DFT results

Q: What does DFT-PBEsol give for CaTi4CN4 (#166)?
A: The logarithmic mean energy of the phonons that couple is 39.0 meV, the London penetration depth without defects is 56 nm, the coherence length without defects is 146 nm, the spread of the superconducting gap over the Fermi surface is 39 % and the product of λ and the phonons' mean square energy is 1134 meV².

Task: estimate the DFT (r2SCAN) result for NaLi2Cl3 (#36).
Answer: volume 22.8 Å³ per atom

Q: What does Boltzmann equation in PET-MAD, on a structure that the potential relaxed and DFT didn't give for KGaGe (#187) (temperature: 300, grain: 50)?
A: The mean lattice thermal conductivity at 300 K by the Boltzmann equation in a learned potential is 4.93 W/(m K), the lattice thermal conductivity in its best direction at 300 K by the Boltzmann equation in a learned potential is 6.58 W/(m K), the lattice thermal conductivity in its worst direction at 300 K by the Boltzmann equation in a learned potential is 1.63 W/(m K), the ratio of the best direction's lattice thermal conductivity to the worst's at 300 K by the Boltzmann equation in a learned potential is 4.05, the mean lattice thermal conductivity with one isotope of each element at 300 K by the Boltzmann equation in a learned potential is 5.05 W/(m K) and the mean width of the phonons, as a share of their frequency, at 300 K by the Boltzmann equation in a learned potential is 1.7 %.

Task: estimate the DFT (r2SCAN) result for ThGeSiN4 (#82) (remark: without LO-TO splitting).
Answer: highest zone-center phonon frequency 878 cm⁻¹

Q: What does r2SCAN+rVV10 give for Si(OH)2F2 (#14)?
A: The formation energy is -2.35 eV per atom.

Task: estimate the DFT (r2SCAN) result for LiCa2SiN3 (#15).
Answer: electronic permittivity by r2SCAN 4.77

Task: estimate the DFT (r2SCAN) result for calcium hydride (CaH2) (#225).
Answer: computed band gap 0.56 eV

Task: estimate the r2SCAN+rVV10, for one domain at 0 K result for NaLi3I4 (#29).
Answer: size of the longitudinal piezoelectric coefficient d along c 39.8 pC/N

Q: What does DFT (r2SCAN) give for HgGa2S4 (Fd-3m)?
A: The formation energy is -0.56 eV per atom.

Task: estimate the DFT (r2SCAN) result for Ti2WCo9 (#160).
Answer: spin polarisation of the current -16 %, lowest plasma frequency of any direction 2.51 eV, highest plasma frequency of any direction 2.84 eV, resistivity times mean free path 17.5 10⁻¹⁶ Ω m², resistivity times mean free path, along the best axis 17.1 10⁻¹⁶ Ω m² and resistivity times mean free path, along the worst axis 17.7 10⁻¹⁶ Ω m²

Task: estimate the DFT (r2SCAN) result for ScP5 (#11).
Answer: computed Kane energy of the transition across the least direct gap 0.26 eV

Measurements on NbSe2 (P63/mmc) find a volume of 21.44 Å³/atom (diffraction).
Q: What does r2SCAN+rVV10 give for 2H-niobium diselenide?
A: The volume is 22.3 Å³ per atom.

Task: estimate the DFT (r2SCAN) result for Th2RuC2 (#139).
Answer: volume 18.3 Å³ per atom

Q: What does r2SCAN+D4 give for ZrTe2Br5 (#12)?
A: The volume is 35.0 Å³ per atom.

Q: What does r2SCAN+U give for Nd2CoGaO6 (#148) (spin-paired calculation)?
A: The shear modulus is 92 GPa and the Young's modulus is 240 GPa.

Q: What does DFT (r2SCAN) give for Pt2Si (I4/mmm)?
A: The phonon-limited resistivity at 300 K along the best direction is 3.52 μΩ cm.

Task: estimate the DFT (r2SCAN) result for HfZrTc4 (#216).
Answer: density 10.86 g/cm³, cohesive energy 6.53 eV/atom and states at Fermi level 1.102 per eV per atom

Q: What does DFT (r2SCAN) give for NaCaAu4 (#216)?
A: The phonon-limited resistivity at 300 K along the best direction in r2SCAN is 15.73 μΩ cm, the ratio of the highest to the lowest resistivity by direction in r2SCAN is 1, the phonon-limited resistivity at 77 K by Ziman's formula in r2SCAN is 3.57 μΩ cm, the rise of the phonon-limited resistivity with temperature at 300 K in r2SCAN is 0.34 % per K, the Drude lifetime of the electrons at 300 K is 9.7 fs and the plasma energy in r2SCAN is 5.65 eV.

Q: What does DFT (r2SCAN) give for Ca2NiRhN2 (#47)?
A: The density is 4.83 g/cm³, the energy above competing phases is 5 meV/atom, the cohesive energy is 4.71 eV/atom and the states at Fermi level is 0.42 per eV per atom.

Q: What does DFT (r2SCAN) give for Sr4O3(O2) (#166)?
A: The net magnetic moment is 0.00 μB per atom.

Task: estimate the optB86b-vdW result for GaTeI (#58).
Answer: net magnetic moment 0.00 μB per atom

Q: What does r2SCAN+D4 give for HgF2 (P-62m)?
A: The density is 10.39 g/cm³ and the energy above competing phases is 11 meV/atom.

Q: What does DFT-PBE give for BaHgGe2Se6 (#5)?
A: The density is 5.09 g/cm³, the energy above competing phases is 48 meV/atom and the cohesive energy is 3.14 eV/atom.

Q: What does r2SCAN+rVV10 give for Ti3O4F2 (P4/mmm)?
A: The volume is 10.5 Å³ per atom.